We ran rVV10 on Zr2TaTe6 (C2/m, #12) and found that its volume is 30.9 Å³ per atom.

When KICl2 (P6_3/mmc, #194) is calculated with r²SCAN, the volume is 41.6 Å³ per atom. Experiment gives KICl2 (P21/c) a volume of 33.47 Å³/atom (diffraction).

When KGaTe2 (I-42d, #122) is calculated with M06-SX, the volume is 35.6 Å³ per atom.

We ran GFN1-xTB (tight binding) on Si2C3 (Cm) and found that its volume is 10.2 Å³ per atom.

When Mn2BrI5 (Amm2, #38) is calculated with r2SCAN+rVV10, the volume is 33.6 Å³ per atom.

When Ba6Sr2Pd (Fm-3m, #225) is calculated with PBEsol, the volume is 53.7 Å³ per atom.

When ScZr7 (Immm) is calculated with r²SCAN, the volume is 23.5 Å³ per atom.

When W3VSe5Te3 (Pm) is calculated with rev-vdW-DF2, the volume is 22.4 Å³ per atom.

We ran SevenNet-l3i5 (machine-learned potential) on Ta3Nb5Si6 (Amm2, #38) and found that its volume is 16.2 Å³ per atom.

When ZrSe (P63/mmc) is calculated with r²SCAN, the volume is 20.0 Å³ per atom.

When Cd2SnSe4 (Fmm2) is calculated with HSE06, the volume is 30.4 Å³ per atom.

When Fe6SiGe2 (P-62m, #189) is calculated with PBEsol, the volume is 11.7 Å³ per atom.

When Ti4W (P21/m) is calculated with r²SCAN, the volume is 16.8 Å³ per atom.

When Nb2CoAl3 (P6_3/mmc, #194) is calculated with SevenNet-l3i5 (machine-learned potential), the volume is 14.8 Å³ per atom.

When BaIrNiSi2 (I-4m2, #119) is calculated with PBEsol, the volume is 19.3 Å³ per atom.

We ran SCAN+rVV10 on Ca3Ag3AsSb2 (P-62m) and found that its volume is 23.2 Å³ per atom.

When V4CrRh (P2/m, #10) is calculated with HSE06, the volume is 12.7 Å³ per atom.

When FrK2AgAu2Bi2 (C2/m, #12) is calculated with PBEsol, the volume is 32.4 Å³ per atom.

We ran optPBE-vdW on TaNi2 (Fmmm) and found that its volume is 13.4 Å³ per atom. As measured, TaNi2 (I4/mmm) has a volume of 13.23 Å³/atom (diffraction).

When FeNi3 (Fmmm, #69) is calculated with PBEsol, the volume is 10.6 Å³ per atom. When FeNi3 (Pm-3m) is measured, the volume is 11.14 Å³/atom (diffraction).

When TaPt2SSe5 (Cm, #8) is calculated with rVV10, the volume is 22.7 Å³ per atom.

We ran r²SCAN on Ti5In2Bi (Fmmm) and found that its volume is 18.8 Å³ per atom.

We ran r²SCAN on La6SbBi5 (C2/m) and found that its volume is 36.7 Å³ per atom.

We ran PBEsol on MgSn4Se5 (C2/m, #12) and found that its volume is 25.4 Å³ per atom.

When KAgF3 (Pm-3m, #221) is calculated with PBEsol, the volume is 15.9 Å³ per atom. Measurements on KAgF3 (Cmmm) find a volume of 16.10 Å³/atom (diffraction).

We ran SevenNet-l3i5 (machine-learned potential) on GaAl3P3Sb (Cm) and found that its volume is 22.8 Å³ per atom.

When Mg3Ir2PdIn3 (P-62m, #189) is calculated with PET-OMat-S (machine-learned potential), the volume is 18.6 Å³ per atom.

When Ga4AlAsP4 (Imm2) is calculated with r²SCAN, the volume is 20.8 Å³ per atom.

We ran r²SCAN on Ag4CuIn (Amm2, #38) and found that its volume is 17.2 Å³ per atom.

We ran SevenNet-l3i5 (machine-learned potential) on zinc-blende MnSe and found that its volume is 26.2 Å³ per atom. As measured, it has a volume of 24.64 Å³/atom (diffraction).

We ran r2SCAN+D3(BJ) on SnGeSe2S2 (P1, #1) and found that its volume is 27.8 Å³ per atom.

When Sc5NiAg4 (P4/mmm) is calculated with PET-OMat-S (machine-learned potential), the volume is 19.4 Å³ per atom.